C6HN2OS4 (Fdd2): theory against experiment

Volume. In the lab it is 15.56 Å³/atom (296 K, diffraction). Calculations give 13.46 Å³/atom with r2SCAN+rVV10.